Calculated properties

Compound & Symmetry & System & Functional & Remark & Result & measured \\
\hline
perovskite MnNdO$_{3}$(100) surface & - & - & r2SCAN & 4f levels left out & VBM depth below vacuum 4.68 eV & - \\
ScCa$_{15}$Sr$_{8}$Sb$_{16}$ & Cm & - & HSEsol & - & heat of formation -1.16 eV atom⁻¹ & - \\
Zn$_{2}$SiS$_{4}$ & I$\bar{4}$2m & - & G0W0 with the Wannier-Mott model (from r2SCAN) & estimated for the indirect exciton, with the direct one at 4.75 eV, and with the binding by the Wannier-Mott model & calculated G0W0+BSE optical gap 4.50 eV & - \\
GaSc$_{2}$Te & P6$_{3}$/mmc & - & r2SCAN+rVV10 & - & heat of formation -0.86 eV atom⁻¹ & - \\
PbAgTlAs$_{2}$S$_{5}$ & P$\bar{1}$ & neutral vacancy on the S sublattice, under sulfur-rich conditions & r2SCAN & - & E$_{form}$ 1.27 eV & - \\
24R-SiC & - & - & r2SCAN & - & net magnetic moment μ 0.00 μ_B/atom & - \\
AlB2-type NbB$_{2}$ & P6/mmm & - & r2SCAN & - & particle elongation (Gibbs–Wulff construction) 1; degree of flatness of the equilibrium particle shape 1.04; area fraction of the dominant facet family in the Wulff shape 100 %; mean surface energy of the equilibrium morphology 1.81 J m⁻²; E$_{form}$ (5 nm NP) -0.612 eV atom⁻¹; Wadell sphericity of the Wulff polyhedron 0.88 & - \\
Nb$_{3}$NaO$_{8}$ & P2$_{1}$/c & - & r2SCAN & - & net magnetic moment μ 0.00 μ_B/atom & - \\
V5Si3 & I4/mcm & (310) surface & r2SCAN & - & surface energy σ 2.55 J m⁻² & - \\
Ag$_{2}$BaS$_{2}$ & P$\bar{3}$m1 & - & r2SCAN+rVV10 & - & calculated density 5.86 g/cm3; energy above the lowest-energy combination of other phases 15 meV/atom; atomization energy per atom 4.00 eV atom⁻¹ & - \\
lepidocrocite (FeO$_{2}$H) & Cmcm & - & r2SCAN+U & - & heat of formation -1.43 eV atom⁻¹ & formation enthalpy = -549.6 kJ/mol (powder, 298.15 K, acid-solution calorimetry) \\
NaAlSe2 & I4/mcm & - & HSE06 & - & heat of formation -1.16 eV atom⁻¹ & - \\